Computed values

[r²SCAN] GePb3C3Sn in Amm2: electronic DOS in a window of about ±0.2 eV centered on the Fermi energy = 0.150 states/eV per atom
[HSE] B4PAs2Sb in No. 25, under biaxial strain of +1% in the (100) plane, other dimensions fixed: calculated energy band gap = 1.3 eV
[MACE-MPA-0+D3(BJ) (machine-learned potential)] Sr3LaY3O9 in No. 146: VRH shear modulus G = 36.49 GPa, VRH Young's modulus = 98.35 GPa, stiffness matrix element C11 = 175.4 GPa, stiffness matrix element C12 = 90.43 GPa, stiffness matrix element C13 = 58.63 GPa, stiffness matrix element C33 = 201.2 GPa
[DSH] BaPb3S4 in No. 65, -1.6% uniaxial strain parallel to [010]: calculated lowest direct bandgap = 1.358 eV
[r²SCAN] NbNi2Ga in No. 123: calculated energy band gap = 0.0 eV; vs observed: NbNi2Ga (Heusler, Fm-3m): band gap = 0 eV (a metal, no gap)
[PET-OMat-S (machine-learned potential)] TiGaAl2 in No. 139: bulk modulus = 98 GPa
[rVV10] silver tungsten sulfide in No. 121, +1% uniaxial strain parallel to [100] (remark: without LO-TO splitting): ω_max(Γ) = 427 cm-1
[HISS] Ga3Sn in Pm-3m: calculated energy band gap = 0.0 eV
[PET-OMAD-S (machine-learned potential)] Au3Ag2In in P-6m2: VRH shear modulus G = 22.01 GPa, VRH Young's modulus = 62.14 GPa, stiffness matrix element C11 = 137.8 GPa, stiffness matrix element C12 = 115.5 GPa, stiffness matrix element C13 = 94.79 GPa, stiffness matrix element C33 = 165.4 GPa
[PBEsol on HSE06 bands + SOC] Zn3S2Se in I-4m2, -1.5% biaxial strain in the (100) plane (remark: doubtful): directionally averaged electron mobility at 300 K = 510.2 cm²/Vs, average electron mobility μe parallel to the strain plane at 300 K = 504.6 cm²/Vs, out-of-plane electron mobility at 300 K under in-plane strain = 521.5 cm²/Vs, directionally averaged hole mobility at 300 K = 74.37 cm²/Vs, 300 K average hole mobility in the plane of the applied strain = 97.76 cm²/Vs, mobility of holes along the normal to the strained plane at T = 300 K = 27.58 cm²/Vs
[WC] Mg3ZnGe2O8 in R-3m: CBM effective mass = 0.28 m0
[r2SCAN+D3(BJ)] Ga7AlS8 in No. 156, -1% uniaxial strain parallel to [11-20]: wavenumber of the lowest-lying optical phonon at the Brillouin zone centre (negative if imaginary) = 15.17 cm-1
[GGA-PBEsol] Ga2AlP2N in I-4m2 (remark: doubtful): ε(0) = 14
[r2SCAN+D4] cadmium sulfide in No. 136, -2.4% uniaxial strain parallel to [110]: atomic volume = 26 A^3/atom; vs observed: unstrained CdS (F-43m): volume = 24.81 Å³/atom (diffraction)
[r²SCAN] Mn4Fe2Si3Ge3 in No. 44: electronic DOS in a window of about ±0.4 eV centered on the Fermi energy = 0.360 states/eV per atom, spin polarization ratio near the Fermi energy = -25.44 %, highest zone-center phonon frequency of the computed cell = 392.0 cm-1, largest atomic spin magnetic moment = 2.363 μB, energy of mixing ΔE_mix (reference states: Mn2FeGe3 and Mn2FeSi3, both in space group Cmmm) = 27.73 meV/atom
[GGA-PBEsol] Ca6Se3TeS2 in No. 12: E_form = -2.0 eV atom⁻¹
[PET-MAD-S 1.6 (machine-learned potential)] SrSF in No. 12: atomic volume = 20 A^3/atom
[HSE] tetragonal PdO in P42/mmc, +2% uniaxial strain along [001]: calculated energy band gap = 0.9 eV; vs observed: unstrained PdO (P42/mmc): optical gap = 0.6 eV (298 K, diffuse reflectance)
[GGA-PBEsol] tetragonal yttrium niobate: wavenumber of the lowest-lying optical phonon at the Brillouin zone centre (negative if imaginary) = 102.1 cm-1, mean clamped-ion dielectric constant = 4.862, direction-averaged n(0) = 2.205, ne − no = -0.065
[sX-LDA] CdI2-type zirconium diselenide: calculated energy band gap = 0.7 eV; vs observed: band gap = 1.2 eV (1T)
[mBEEF] AlB2-type ScB2 in P6/mmm: atomic volume = 10 A^3/atom; vs observed: volume = 10.08 Å³/atom (diffraction)
[r²SCAN] Fe3RuPt4 in No. 139 (remark: not the ground state): ν_VRH = 0.295, longitudinal sound speed in the polycrystalline material = 4.981 km s⁻¹, S-wave velocity of the polycrystalline material = 2.686 km s⁻¹, Debye temperature from elastic constants = 369.6 K
[HSE] TiCuAl3 in P3m1: stiffness matrix element C33 = 198.2 GPa, stiffness matrix element C44 = 46.02 GPa, ν_VRH = 0.289, longitudinal sound speed in the polycrystalline material = 6.475 km s⁻¹, S-wave velocity of the polycrystalline material = 3.526 km s⁻¹, Debye temperature from elastic constants = 459.7 K
[HISS] AuIn2 in Fm-3m (remark: without LO-TO splitting): ω_max(Γ) = 122 cm-1
[rVV10] Si2GeSSe5 in P3m1: E_form = -0.2 eV atom⁻¹
[PET-OMAD-S (machine-learned potential)] Cd2Zn4Se3Te3 in No. 156: wavenumber of the lowest-lying optical phonon at the Brillouin zone centre (negative if imaginary) = 18.41 cm-1, Tr(κL)/3 at 300 K = 3.325 W/m-K, 300 K lattice thermal conductivity (LTC) transverse to the c axis = 3.631 W/m-K, lattice thermal conductivity parallel to c (300 K) = 2.714 W/m-K, direction-averaged lattice contribution to the thermal conductivity at 300 K with every element isotopically pure = 3.384 W/m-K
[OFR2] AgBSe2 in No. 122 (remark: doubtful): orientationally averaged effective hole mass (harmonic average) = 0.363 m0
[GGA-PBEsol] CrFeCoSi in No. 216: E_form = -0.3 eV atom⁻¹
[GGA-PBEsol] Sr2WAlO6 in No. 225: highest zone-center phonon frequency of the computed cell = 853.5 cm-1, ν_VRH = 0.264, longitudinal sound speed in the polycrystalline material = 6.867 km s⁻¹, S-wave velocity of the polycrystalline material = 3.890 km s⁻¹, Debye temperature from elastic constants = 570.7 K
[PET-OMat-S (machine-learned potential)] MgAgNiAl in No. 216: E_form = -0.3 eV atom⁻¹
[LDA+SOC] Sc2Sn in No. 194, fixed Ti2Sn cell: calculated energy band gap = 0.0 eV
[r2SCAN+D3(BJ)] AsSeCl in No. 12, external pressure of 3 GPa: wavenumber of the lowest-lying optical phonon at the Brillouin zone centre (negative if imaginary) = 62.17 cm-1